crystal; symmetry; system; method; remark; result; measured
Nb4Ta2AsP5; Cm, no. 8; neutral Nb-site vacancy (site 2 of 4), 36-atom supercell; GGA-PBEsol; -; theoretical gap between filled and empty levels 0.000 eV; -
Nb8C3N3; C222, no. 21; -; GGA-PBEsol; doubtful: it includes the strain energy of another functional's geometry; energy of mixing from Nb4N3 and Nb4C3 in the I4/mmm structure 7.677 meV/atom; -
CuLi2S2; P-4m2, no. 115; neutral Li-site vacancy (site 1 of 2), biaxially strained by -1.5% in the (001) plane (ordered-cell indices), supercell of 30 atoms, chemical potentials of the pure elements; SevenNet-l3i5 (machine-learned potential); -; formation energy 2.9 eV; -
(010) TiZrC2 surface; Pmmn, no. 59; slab thickness = 4.8 Å; DFT-LDA; -; density of states within about 0.2 eV of the Fermi level 0.699 states/eV per atom; -
(11-20) anti-CdCl2-type caesium oxide surface; -; slab thickness = 4.1 Å; r2SCAN meta-GGA; -; electron affinity 0.9 eV; Cs2O (R-3m): electron affinity 0.6 eV
PbFe2ZrO6; R3; neutral Pb-on-Fe antisite (site 2 of 2), 30-atom cell; GGA-PBE; not the ground state; "mean outward shift of the defect site's first shell of neighbours 0.444 Å; largest shift of a host atom 0.455 Å"; -
gallium phosphide (GaP); -; slab model of the (0001) surface, thickness ~13 Å, Al replacing the outermost Ga atoms; GGA-PBE; -; density of states within about 0.2 eV of the Fermi level 0.646 states/eV per atom; -
luzonite Ga3AlAs4; -; -; GFN1-xTB (tight binding); -; energy of mixing from AlAs and GaAs in the F-43m structure -22.85 meV/atom; -
LaScTe3; P3m1; sheet, 2 layers; PET-MAD-S 1.6+D3(BJ) (machine-learned potential); -; cleavage energy 0.3 J/m2; -
Sn2SiGe3; P3m1; In substituting for Sn (next to 3 Ge and 1 Sn), 1 in 12; r2SCAN meta-GGA; -; substitution energy -0.2 eV; -
(110) bcc indium surface; -; slab thickness = 10.8 Å; PBE+D3; -; work function 3.7 eV; In (I4/mmm): work function 4.12 eV
(110) fluorite-type Ga2Pt surface; Fm-3m, no. 225; slab thickness = 8.4 Å; GGA-PBEsol; -; density of states within about 0.2 eV of the Fermi level 0.375 states/eV per atom; -
In4GaSb5; Imm2; -; PET-MAD-S 1.6 (machine-learned potential); -; lowest optical phonon at the zone centre (negative if imaginary) 38.72 cm⁻¹; -
(0001) GaBa3N3 surface; P6_3/m, no. 176; slab thickness = 14.2 Å; vdW-DF-C09; doubtful: it includes the strain energy of another functional's geometry; surface energy 0.7 J/m2; -
MoTaN2; P-3m1, no. 164; -; DFT-LDA; -; "lattice constant a 2.849 Å; lattice constant c 5.694 Å"; -
In2AsSb; P-4m2, no. 115; Sn dopant on an In site (next to 4 As), 6.25% Sn doping; DFT-LDA; -; "lattice constant a 4.451 Å; lattice constant c 12.42 Å; mean distance from the doped site to its 4 nearest neighbours 2.669 Å; change in volume per atom 0.805 %"; -
AlGa2P3; Cmc21; (100) surface, 11.6 Å film; GGA-PBE; -; surface energy 0.6 J/m2; -
D019 ZrNi3; P63/mmc; -; r2SCAN+SOC; -; density of states within about 0.4 eV of the Fermi level 0.337 states/eV per atom; -
InGaS2; Pmn21; (100) surface, 7.6 Å film; HSEsol; -; theoretical band gap 1.8 eV; -
ZrHfCo4Si4; Cmmm, no. 65; -; GGA-PBEsol; -; formation energy -0.9 eV/atom; -
(11-20) Al2InScN4 surface; P3m1, no. 156; slab thickness = 8.3 Å; GGA-PBE; -; electron affinity 3.3 eV; -
AlGa3N2P2; Cm, no. 8; S dopant on a N site (next to 4 Ga), 1 of 8 replaced; MACE-MPA-0 (machine-learned potential); -; substitution energy -0.8 eV; -
Y2C2IBr; -; Cl dopant on a Br site in a sheet, 1 of 4 replaced; GGA-PBE; -; substitution energy -0.4 eV; -
(10-10) hexagonal cadmium sulphide surface; -; slab thickness = 10.9 Å; GGA-PBE; -; "mean distance to the nearest neighbour 2.504 Å; distance between the film's outermost nuclei 8.878 Å; shortest distance between two atoms 2.433 Å"; -
SnGeSi; P3m1, no. 156; neutral Ge-site vacancy (next to 4 Si), 24-atom supercell; DFT-LDA; -; density of states within about 0.4 eV of the Fermi level 0.204 states/eV per atom; -
ZnSnCTe; R3m; (11-20) surface, 3.8 Å film; DFT-LDA; -; ionization potential 5.3 eV; -
strontium hydride bromide (SrHBr); P4/nmm, no. 129; S dopant on a Br site, 1 of 16 replaced; r2SCAN meta-GGA; -; "lattice constant a 4.218 Å; lattice constant c 7.332 Å; mean distance from the doped site to its 9 nearest neighbours 3.102 Å; change in volume per atom -0.269 %"; -
ditantalum silicide (Ta2Si); I4/mcm, no. 140; (101) slab, slab thickness = 9.7 Å; GGA-PBEsol; -; surface energy 2.9 J/m2; -
(100) FeB-type zirconium monogermanide surface; -; slab thickness = 14.2 Å; DFT-LDA; -; work function 3.1 eV; -
Si7C; P-43m; As substituting for C, 1 in 4; revPBE; doubtful; density of states within about 0.4 eV of the Fermi level 0.111 states/eV per atom; -
(110) MoSi2-type PdTi2 surface; I4/mmm, no. 139; slab thickness = 4.4 Å; DFT-LDA; -; work function 4.1 eV; -
Pt2Ga3; P-3m1; (0001) surface, 10.4 Å film; GGA-PBE; doubtful; density of states within about 0.2 eV of the Fermi level 0.242 states/eV per atom; -